compound, space group, case, functional, remark, result, experiment
YNi₃Si₂, C2/m, -, "r²SCAN, for the best-conducting or the mean polarisation", above a zero of ε1 at 1.32 eV that is too damped to count, lowest plasmon energy (best-conducting or mean polarization) 17.61 eV, -
CsSmGeSe₄, P2₁2₁2₁, -, HSE06, 4f levels left out, computed minimum vertical gap between the valence and conduction bands 2.63 eV, band gap 2.2 eV
Sn₂Te₃, R-3m, -, rev-vdW-DF2, -, E_f -0.21 eV atom⁻¹, -
NiSb2O4, P42/mbc, -, r²SCAN+U+rVV10, -, "relative weight of four-phonon processes in the scattering of heat-conducting phonons at 300 K (r2SCAN+U Boltzmann transport) 23.0 %; Λ50 (r2SCAN+U phonon BTE, 300 K) 10.8 nm", -
Hf₃Nb₂Ga₃, P6₃/mcm, -, r²SCAN, -, bandwidth of hyperbolic dispersion 0.00 eV; chroma √(a*² + b*²) 5; CIELAB lightness 79.2; a* (redness/greenness) -3; colour coordinate b* 5; smallest eigenvalue of the plasma frequency tensor 2.17 eV, -
stannite Cu₂HgGeTe₄, I-42m, -, r²SCAN, -, bulk elastic modulus 51 GPa, -
Sc6Zr2N, C2/c, (010) surface, r²SCAN, -, E_surf 1.23 J/m^2, -
tetragonal lithium metaborate, -, -, r²SCAN, -, "lattice thermal conductivity along the a axis at 300 K from the Boltzmann transport equation with r2SCAN 34.55 W/(m K); lattice contribution to the thermal conductivity along b at 300 K (Boltzmann transport, r2SCAN meta-GGA) 34.55 W/(m K); c-axis κ_lat at 300 K from first-principles Boltzmann transport (r²SCAN) 37.63 W/(m K); r2SCAN BTE mean free path Λ50 at 50% thermal conductivity accumulation at 300 K 71.1 nm; average lattice thermal conductivity κL at 300 K without isotope scattering (Boltzmann transport equation, r2SCAN) 36.79 W/(m K); 4ph scattering rate Γ_4ph normalised by the total rate for heat-carrying modes at 300 K (BTE with r2SCAN force constants) 4.2 %", -